Simulation summary

MoAs2 (C2/m), at 5 GPa / PET-OMAD-S (machine-learned potential) / polycrystalline shear modulus in the Voigt-Reuss-Hill approximation: 93.00 GPa / aggregate Young's modulus Y (VRH): 235.4 GPa / Poisson's ratio (Hill): 0.266 / longitudinal sound speed in the polycrystalline material: 5.856 km s⁻¹ / transverse elastic wave velocity in the polycrystal: 3.308 km s⁻¹ / elastic-constant Debye temperature TD: 434.6 K
Cr2GaB (P63/mmc) / r2SCAN / density ρ: 6.813 g/cm3 / mean NN distance: 2.153 Å / unit cell dimension a: 2.901 Å / unit-cell edge length c: 12.34 Å / mean bond length between the Ga site and its 12 nearest neighbours: 2.747 Å
CdMgS2 (Pmn21), -1.2% uniaxial strain along [001] / r2SCAN (remark: without LO-TO splitting) / maximum zone-center phonon frequency (no LO-TO splitting): 352 cm⁻¹
α-NiS (P63/mmc) / r2SCAN / lowest Γ-point phonon frequency excluding acoustic modes (imaginary reported as negative): 96.81 cm⁻¹
Mg3BN3 (P4/mmm) / HSE06 / calculated energy band gap: 1.25 eV
MnS (I-4m2) / PBEsol+DMFT / maximum long-time d-shell magnetic moment in the paramagnetic phase: 4.674 μ_B / largest instantaneous d-shell moment m_inst: 4.707 μ_B
MgPb2SSe2 (P-3m1) / HSE06 / calculated energy band gap: 1.01 eV
Cs4OBrI (I4mm) / PBEsol (remark: doubtful) / hole effective mass (harmonic mean over directions): 1.010 m₀
In3PAsSb (Cm) / r2SCAN (remark: without LO-TO splitting) / maximum zone-center phonon frequency (no LO-TO splitting): 306 cm⁻¹
SrMnSnSb (Cmcm) / r2SCAN / V/N: 28.7 Å^3/atom
Mg2Cd2S3Se (P3m1) / PBEsol / heat of formation: -1.00 eV per atom
MgCu2Zn (P4/mmm) / r2SCAN / V/N: 13.6 Å^3/atom
HfIrCoAl (F-43m) / r2SCAN-L / heat of formation: -0.86 eV per atom
Sr4CoAu (P4/mmm) / PBEsol (remark: without LO-TO splitting) / maximum zone-center phonon frequency (no LO-TO splitting): 139 cm⁻¹
V8Te3Se (I4mm) / r2SCAN+D3(BJ) / V/N: 17.5 Å^3/atom
Zr4Fe4AlGa (C2/m) / WC / D(E) averaged from about 0.4 eV below to about 0.4 eV above EF: 0.932 states/eV per atom
PbHg3ZnS5 (R3m) / MACE-MPA-0 (machine-learned potential) (remark: without LO-TO splitting) / maximum zone-center phonon frequency (no LO-TO splitting): 286 cm⁻¹
HfTa5N6 (P-6m2) / r2SCAN / e-ph resistivity at room temperature (I ∥ ab): 27.91 μΩ cm / phonon-limited electrical resistivity ρc at room temperature: 130.9 μΩ cm / λ: 0.215 / electron mean free path at room temperature: 13.94 nm
Zr2MoAu (Fm-3m), (001) in-plane biaxial strain of +1% / PBEsol / D(E) averaged from about 0.2 eV below to about 0.2 eV above EF: 0.794 states/eV per atom / mean Fermi speed: 4.022 10⁵ m/s / elastic strain energy: 2.015 meV atom⁻¹ / half-trace of the in-plane stress tensor (compression negative): 1.719 GPa
EuAg2GaGe (I4mm) / r2SCAN / lowest Γ-point phonon frequency excluding acoustic modes (imaginary reported as negative): 58.88 cm⁻¹
CuAlSTe (I212121) / PBEsol (remark: doubtful) / average ε∞: 8.884 / Tr(κL)/3 at room temperature: 5.261 W/m-K / κl,avg (300 K, no isotope scattering): 5.341 W/m-K / orientationally averaged refractive index in the long-wavelength limit: 2.981
Zr3C2Si (P63/mmc) / PBEsol / resistivity ρ at 300 K: 22.0 μΩ cm
NbCoNiAl (F-43m) / HSE06 / calculated energy band gap: 0.00 eV
Cd5ZnS2Te4 (P3m1) / PBEsol (remark: doubtful: the gap is so narrow that the bands may be crossed or inverted) / calculated smallest direct gap: 0.141 eV
Sb2STeSe (P2/m) / r2SCAN+D3(BJ) / mean separation ⟨d⟩ between tellurium and its 3 closest neighbors: 2.961 Å / mean separation ⟨d⟩ between selenium and its 3 closest neighbors: 2.782 Å
Sr2FeAgO6 (R-3) / AM05 / D(E) averaged from about 0.2 eV below to about 0.2 eV above EF: 0.430 states/eV per atom / spin polarisation of the electronic states near the Fermi level: -12.10 % / maximum local spin moment: 2.451 μ_B
A15 V3Ge (Pm-3n), -1.2% uniaxial strain along [110] / r2SCAN / V/N: 13.2 Å^3/atom [observed: unstrained V3Ge (Pm-3n): volume = 13.48 Å³/atom (diffraction)]
AgInS2 (P-4m2) / SOGGA / heat of formation: -0.39 eV per atom
CdAgRhH6 (F-43m) / r2SCAN (remark: without LO-TO splitting) / maximum zone-center phonon frequency (no LO-TO splitting): 1992 cm⁻¹
MgAgAsO4 (Cmcm) / HSE06 (remark: without LO-TO splitting) / maximum zone-center phonon frequency (no LO-TO splitting): 908 cm⁻¹
Sn4Se3S (Cm) / PET-OMat-S (machine-learned potential) / heat of formation: -0.37 eV per atom
Ca2PtH4 (I4/mmm) / HSE06 / heat of formation: -0.68 eV per atom